Simulation summary

## Y₃NiZn₂Al₃ in P-62m, #189, [0001] axis strained uniaxially by +1%
DFT (PBEsol) results
electronic density of states near the Fermi level (within about 0.2 eV): 0.718 states/eV per atom
strain energy: 0.243 meV/atom
tension-positive uniaxial stress: 0.258 GPa

## Mo in Im-3m, #229, biaxial ε∥ = -1.5%, (111) plane
r2SCAN meta-GGA results
a-axis lattice constant: 3.139 angstrom
ρ_calc: 10.31 g/cc
⟨dNN⟩: 2.699 angstrom
shortest Mo nearest-neighbour distance: 2.699 angstrom
largest Mo–ligand distance in the first coordination shell: 2.774 angstrom
strain component in the direction normal to (111): 1.584 %
measured: unstrained Mo (Im-3m): a = 3.15 Å, density = 10220 kg/m³ (>99% pure)

## CoNiCu3 in Imm2, at 5 GPa
DFT (PBEsol) results
largest Co–ligand distance in the first coordination shell: 2.495 angstrom
volumetric change: -2.469 %

## Sr2CoN2O8 in C2/m, at 4 GPa
DFT (PBEsol) results
remark: doubtful
cell volume per atom: 12.1 Å^3/atom

## Li₃BrI₂ in Imm2, #44
DFT (PBEsol) results
remark: doubtful
harmonic mean of the directional hole effective masses: 1.159 m_0

## C16H8F2N2S2 in P21/c
r2SCAN+D3(BJ) results
ΔEf: -0.14 eV per atom

## Ag₂ZnSiSe₂Te₂ in C2, #5, [100] axis strained uniaxially by +2%
B3PW91 results
calculated energy band gap: 1.48 eV

## MgRhCuZn in Pmmm, #47
r2SCAN meta-GGA results
electronic density of states near the Fermi level (within about 0.2 eV): 0.262 states/eV per atom
average Fermi velocity: 6.991 10⁵ m/s

## VPd2Cu in Fmmm
r2SCAN meta-GGA results
a-axis lattice constant: 5.448 angstrom
unit-cell edge length b: 5.451 angstrom
unit cell dimension c: 7.448 angstrom
ρ_calc: 9.829 g/cc
⟨dNN⟩: 2.679 angstrom

## Ba2IrO4 in I4/mmm, +1% biaxial strain in the (001) plane
MN15-L results
calculated energy band gap: 0.00 eV
measured: Ba2IrO4 (I4/mmm): band gap = 0.11 eV (film, 295 K, optical absorption edge)

## Ru₈Ag in I4/mmm, #139
DFT (PBEsol) results
magnetic moment: 0.32 μB/atom

## Mg2Y3 in P4/mmm, at 3 GPa
optPBE-vdW results
electronic density of states near the Fermi level (within about 0.2 eV): 1.263 states/eV per atom

## C8H8OSe2 in P-1, at 2 GPa
r2SCAN+D3(BJ) results
harmonic mean of the directional hole effective masses: 2.110 m_0

## NbWS₄ in P2/m, #10
rev-vdW-DF2 results
remark: without LO-TO splitting
highest Γ-point phonon frequency: 403 cm-1

## 2H-AgAlO₂, under +1.2% shear between [11-20] and [1-100]
WC results
strain energy: 0.548 meV/atom
τ: 1.331 GPa

## SrFeCr₂O₈ in P-3m1, #164, [11-20] axis strained uniaxially by -1%
mTASK results
electronic density of states near the Fermi level (within about 0.4 eV): 0.262 states/eV per atom
spin polarization near the Fermi level: -99.96 %
largest atomic spin magnetic moment: 4.130 Bohr magnetons

## Sr₂LuRuO₆ in P4/mmm, #123
PBEsol+DMFT results
remark: not the ground state
largest persistent d-electron local moment in the paramagnet: 2.258 Bohr magnetons
highest instantaneous on-site magnetic moment of the d electrons: 2.600 Bohr magnetons

## LuScMn4C4 in F222, +3.6% biaxial strain in the (001) plane
r2SCAN meta-GGA results
largest C–ligand distance in the first coordination shell: 2.053 angstrom
strain component in the direction normal to (001): -3.458 %

## V₂Ga₃ in P-1, #2
DFT (PBEsol) results
remark: doubtful: it relaxed to a cell whose proportions differ from the given one's by over 8%
ΔEf: -0.20 eV per atom

## Na2LiAu3C6 in R32
LAK results
calculated energy band gap: 2.05 eV

## BiIn₂FeO₆ in R3, #146
PBEsol+DMFT results
remark: not the ground state
largest persistent d-electron local moment in the paramagnet: 4.742 Bohr magnetons
highest instantaneous on-site magnetic moment of the d electrons: 4.766 Bohr magnetons

## Ca₂Co₂Cu in Immm, #71, uud spin arrangement
DFT (PBEsol) results
calculated energy band gap: 0.00 eV

## Ca2NiAu3Ga4 in P-4m2, +3.6% biaxial strain in the (100) plane
r2SCAN+rVV10 results
calculated energy band gap: 0.00 eV

## Ni₄In₂SnSb in Pm, #6, using the Cu₄In₂SnSb cell parameters
HSE06 hybrid DFT results
electronic density of states near the Fermi level (within about 0.2 eV): 0.378 states/eV per atom

## SiO₂ in I4₁/amd, #141, [100] axis strained uniaxially by +0.5%
DD-RSH-CAM results
calculated lowest direct bandgap: 11.82 eV
measured: unstrained SiO2 (P42/mnm): optical gap = 8.75 eV (single crystal, 290 K, optical absorption threshold)

## ReIr₃ in P6₃/mmc, #194
r2SCAN meta-GGA results
cell volume per atom: 14.3 Å^3/atom

## K₃BBi₂ in C2/c, #15
WC results
calculated lowest direct bandgap: 1.096 eV

## Ti2Pd2GaSb in Pmn21
DFT (PBEsol) results
remark: doubtful: it relaxed to a cell whose proportions differ from the given one's by over 8%
cell volume per atom: 18.2 Å^3/atom

## MgCd₃SeTe₃ in P3m1, #156, biaxial ε∥ = -1.2%, (0001) plane
r2SCAN meta-GGA results
cell volume per atom: 32.8 Å^3/atom

## WPt₂S₄Te₂ in C2/m, #12
PET-OMat-S (machine-learned potential) results
remark: without LO-TO splitting
highest Γ-point phonon frequency: 317 cm-1

## Pt₅Ni₃ in R-3m, #166
r2SCAN meta-GGA results
ΔEf: -0.11 eV per atom

## Sc₂MoO₆ in I-42m, #121
PBEsol+SOC results
effective mass of electrons: 2.46 m_0